Compound & Symmetry & Case & Functional & Remark & Result & experiment \\
\hline
NaI$_3$ & I4/mmm, no. 139 & - & PBE+D3(BJ) & - & mean Fermi velocity ⟨v$_F$⟩ 11.49 10⁵ m/s & - \\
Si (silicon) & Pm-3m, no. 221 & - & PBE & doubtful & mean Fermi velocity ⟨v$_F$⟩ 13.24 10⁵ m/s & - \\
AuAg2Bi & P-6m2 & - & PBEsol+D3(BJ) & doubtful & mean Fermi velocity ⟨v$_F$⟩ 9.918 10⁵ m/s & - \\
Cd & Im-3m & - & vdW-DF-cx & doubtful & mean Fermi velocity ⟨v$_F$⟩ 14.74 10⁵ m/s; total energy relative to the hexagonal close-packed (A3) phase 66.12 meV atom⁻¹ & - \\
TaNbC$_2$ & P4/mmm, no. 123 & - & PBE & - & mean Fermi velocity ⟨v$_F$⟩ 8.481 10⁵ m/s & - \\
L12 MnNi$_3$ & Pm-3m, no. 221 & - & r²SCAN & doubtful & mean Fermi velocity ⟨v$_F$⟩ 4.205 10⁵ m/s & - \\
Cd$_2$Bi & P6/mmm, no. 191 & - & RPBE+SOC & - & mean Fermi velocity ⟨v$_F$⟩ 6.892 10⁵ m/s & - \\
PbZnTe$_2$ & R-3m, no. 166 & on the lattice of PbCdTe2 & PBE & - & mean Fermi velocity ⟨v$_F$⟩ 4.871 10⁵ m/s & - \\
NiCu2 & I4/mmm & on the lattice of PtCu2 & PBEsol & - & mean Fermi velocity ⟨v$_F$⟩ 4.106 10⁵ m/s & - \\
LaFeZn2 & P4/mmm & - & RPBE & not the ground state & mean Fermi velocity ⟨v$_F$⟩ 2.692 10⁵ m/s; degree of spin polarisation around E$_F$ -43.72 %; largest on-site spin moment 2.364 μB & - \\
B2 IrAl & Pm-3m, no. 221 & at 4 GPa & revTPSS & - & mean Fermi velocity ⟨v$_F$⟩ 4.157 10⁵ m/s & - \\
L12 LuAl$_3$ & Pm-3m, no. 221 & +2% biaxial strain in the (001) plane & r²SCAN & doubtful & mean Fermi velocity ⟨v$_F$⟩ 7.487 10⁵ m/s & - \\
WC & P63mc & on the lattice of WN & r²SCAN & - & mean Fermi velocity ⟨v$_F$⟩ 3.985 10⁵ m/s & - \\
GdPd$_3$ & Pm-3m, no. 221 & -0.8% biaxial strain in the (110) plane & PBEsol & - & mean Fermi velocity ⟨v$_F$⟩ 4.681 10⁵ m/s; largest on-site spin moment 6.804 μB; strain energy per atom 1.736 meV atom⁻¹; average in-plane stress (tensile positive) -1.961 GPa & - \\
1T-platinum diselenide & P-3m1, no. 164 & - & PBE+D3(BJ) & doubtful & mean Fermi velocity ⟨v$_F$⟩ 3.783 10⁵ m/s & - \\
cubic rhenium trioxide & - & - & PBE & - & mean Fermi velocity ⟨v$_F$⟩ 8.521 10⁵ m/s; Hill-averaged shear modulus G$_H$ 127.8 GPa; Young's modulus (Voigt–Reuss–Hill average) 326.1 GPa; elastic tensor component C$_{11}$ 621.6 GPa; elastic tensor component C$_{12}$ 53.55 GPa; elastic tensor component C$_{44}$ 69.82 GPa & shear modulus 110.4 GPa (cubic, 300 K, Hill average from single-crystal elastic constants, ultrasonic pulse), C11 570 GPa (ReO3 type, single crystal, 303 K, free vibration resonance), C12 7 GPa (ReO3 type, single crystal, 303 K, free vibration resonance), C44 68 GPa (ReO3 type, single crystal, 303 K, free vibration resonance) \\
IrRh$_2$Al & P4/mmm, no. 123 & - & PBEsol & - & mean Fermi velocity ⟨v$_F$⟩ 3.702 10⁵ m/s; Hill-averaged shear modulus G$_H$ 131.6 GPa; Young's modulus (Voigt–Reuss–Hill average) 338.2 GPa; elastic tensor component C$_{11}$ 488.7 GPa; elastic tensor component C$_{12}$ 121.0 GPa; elastic tensor component C$_{13}$ 200.6 GPa & - \\
omega-phase titanium & - & at 4 GPa & PBE & - & mean Fermi velocity ⟨v$_F$⟩ 2.307 10⁵ m/s & - \\
PdAu$_2$Bi & P3m1, no. 156 & at 8 GPa & LDA & doubtful & mean Fermi velocity ⟨v$_F$⟩ 7.952 10⁵ m/s & - \\
CoPd & P-6m2, no. 187 & on the lattice of CoAg & PBE & - & mean Fermi velocity ⟨v$_F$⟩ 3.033 10⁵ m/s; degree of spin polarisation around E$_F$ -75.74 %; largest on-site spin moment 2.047 μB & unstrained CoPd (alloy, Fm-3m): ordered moment 2 μB (for Co, neutron diffuse scattering) \\
GaAl & R-3m, no. 166 & -3% biaxial strain in the (0001) plane & PBE+D4 & doubtful & mean Fermi velocity ⟨v$_F$⟩ 14.36 10⁵ m/s & - \\
CoAgZn2 & P4/mmm & +0.5% biaxial strain in the (001) plane & WC & - & mean Fermi velocity ⟨v$_F$⟩ 4.896 10⁵ m/s & - \\
simple cubic antimony & - & at 8 GPa & PBEsol & - & mean Fermi velocity ⟨v$_F$⟩ 16.77 10⁵ m/s & - \\
TaCu & Pm-3m, no. 221 & - & PBE & - & mean Fermi velocity ⟨v$_F$⟩ 3.706 10⁵ m/s & - \\
WNb$_2$ & P-3m1, no. 164 & - & r²SCAN & doubtful & mean Fermi velocity ⟨v$_F$⟩ 4.858 10⁵ m/s & - \\
TiTaRu2 & Fm-3m & - & r²SCAN & - & mean Fermi velocity ⟨v$_F$⟩ 3.557 10⁵ m/s & - \\
AgAlTe$_2$ (silver aluminium telluride) & P-3m1, no. 164 & +3% biaxial strain in the (0001) plane, other dimensions held & PBEsol & - & mean Fermi velocity ⟨v$_F$⟩ 3.991 10⁵ m/s; strain energy per atom 16.73 meV atom⁻¹; average in-plane stress (tensile positive) 3.520 GPa & - \\
FeCo$_3$ & Pm-3m, no. 221 & - & PBEsol & doubtful & mean Fermi velocity ⟨v$_F$⟩ 2.918 10⁵ m/s & - \\
Ta$_2$ZnSn & Pmmm, no. 47 & +1.6% biaxial strain in the (001) plane & PBE & doubtful & mean Fermi velocity ⟨v$_F$⟩ 4.376 10⁵ m/s & - \\
AuGaSSe & Cm, no. 8 & -1% biaxial strain in the (001) plane & PBE+D3(BJ) & - & mean Fermi velocity ⟨v$_F$⟩ 3.024 10⁵ m/s; strain energy per atom 1.738 meV atom⁻¹; average in-plane stress (tensile positive) -1.257 GPa & - \\
MnAu$_2$ & I4/mmm, no. 139 & - & r²SCAN & doubtful & mean Fermi velocity ⟨v$_F$⟩ 8.538 10⁵ m/s & - \\
CdSe (cadmium selenide) & Fm-3m, no. 225 & +3.6% uniaxial strain along [111], other dimensions held & PW91 & - & mean Fermi velocity ⟨v$_F$⟩ 4.172 10⁵ m/s; strain energy per atom 8.582 meV atom⁻¹; axial stress under uniaxial loading (tensile positive) 3.215 GPa & - \\